| Formula | Symmetry | System | Theory | Result | experiment |
|---|---|---|---|---|---|
| chalcopyrite ZnSiP2 | - | (001)-plane biaxial strain: +1.6%, cell clamped out of plane | HSE06 | calculated direct band gap 1.973 eV; hole effective mass m_h* harmonically averaged over directions 0.291 m_0; E_strain 6.095 meV/atom; average in-plane stress (tensile positive) 3.088 GPa | unstrained ZnSiP2 (I-42d): smallest direct gap = 3.03 eV (80 K, thermoreflection), hole mass = 0.4 m_e (300 K, Hall effect) |
| CsPbInCl6 | P312 | -1.5% (0001) biaxial strain | WC | calculated direct band gap 3.544 eV | - |
| AuPbSeF | P4/nmm | lattice parameters set to AgPbSeF values | HSE06 | calculated direct band gap 1.696 eV; hole effective mass m_h* harmonically averaged over directions 0.392 m_0 | - |
| Sn2Ge2SeSTe2 | Pm | at 1 GPa | HSE06 | calculated direct band gap 0.500 eV | - |
| LaFI2 | R3m | - | DD-RSH-CAM | calculated direct band gap 4.587 eV | - |
| C2H2Cl4 | P2_1/c | at 1.5 GPa | HSE06+D3(BJ) | calculated direct band gap 6.602 eV | - |
| CsGeBiCl6 | P312 | lattice parameters set to CsGeBiBr6 values | HSE06 | calculated direct band gap 3.865 eV | - |
| cubic perovskite LaScO3 | - | - | GGA-PBEsol | calculated direct band gap 2.731 eV | LaScO3 (Pnma): band gap = 6.0 eV (onset of optical conductivity) |
| Ge5Si3 | P-4m2 | - | HSE06 | calculated direct band gap 1.064 eV | - |
| Li7TaO6 | R3 | - | GLLB-SC | calculated direct band gap 7.559 eV | - |
| ZnTe | P6_422 | - | GW (G0W0 from HSE06) | calculated direct band gap 1.525 eV | ZnTe (F-43m): band gap = 2.3 eV (bulk) |
| Sb7O5F11 | C2 | at 7.5 GPa | GW (G0W0 from HSE06) | calculated direct band gap 5.845 eV | - |
| CaS2C2O6F6 | R-3 | +1.2% (0001) biaxial strain | GW (G0W0 from HSE06) | calculated direct band gap 10.78 eV | - |
| cubic ScPb2TaO6 | Fm-3m | - | LDA | calculated direct band gap 2.474 eV | - |
| C8H6BrN3O2 | P-1 | - | HSE06+D3(BJ) | calculated direct band gap 4.008 eV | - |
| ZrSn2S4Se2 | Cm | +2.4% uniaxial strain along [010] | rev-vdW-DF2 | calculated direct band gap 0.472 eV | - |
| bromoform (CHBr3) | P6_3 | at 1.5 GPa | DD-RSH-CAM | calculated direct band gap 6.539 eV | - |
| Ca5Bi2O2 | P4/mmm | +3.6% biaxial strain in the (001) plane, other dimensions held | SOGGA11 | calculated direct band gap 1.248 eV | - |
| KTlBa2Br6 | R3 | - | GGA-PBEsol | calculated direct band gap 4.170 eV | - |
| SnPbSeTe | P4/nmm | -0.75% (001) biaxial strain | TASK | calculated direct band gap 0.350 eV | - |
| Ti2N2S | Cmc2_1 | +1% uniaxial deformation along [001] | r²SCAN | calculated direct band gap 1.631 eV | - |
| HfZr2SiC4 | P3m1 | at 10 GPa | HSE06 | calculated direct band gap 1.630 eV; hole effective mass m_h* harmonically averaged over directions 1.076 m_0 | - |
| Pb4Sn3S2Te5 | Cm | - | HSE06 | calculated direct band gap 0.428 eV | - |
| HfZrS2Se2 | P2/m | - | HSEsol | calculated direct band gap 1.299 eV | - |
| montroydite (HgO) | - | -0.8% (010) biaxial strain | ωB97X | calculated direct band gap 7.949 eV | - |
| anti-Ruddlesden–Popper Ca4As2O | - | - | GW (G0W0 from r2SCAN) | calculated direct band gap 2.797 eV | - |
| PbMgSe2 | Pmc2_1 | - | HSE06 | calculated direct band gap 2.732 eV | - |
| Mg2Zn3SSe4 | R3m | - | HSE06 | calculated direct band gap 2.743 eV | - |
| Ge2H12B2N2 | P21/c | at 4 GPa | LC-ωPBE | calculated direct band gap 9.742 eV | - |
| C2I4O2Pt2 | C2/c | at 6 GPa | TASK | calculated direct band gap 1.862 eV | - |
| ZnHgS2 | P2_1/m | - | LDA | calculated direct band gap 0.681 eV | - |
| BeHgSiSe4 | I-4 | - | revM11 | calculated direct band gap 6.483 eV | - |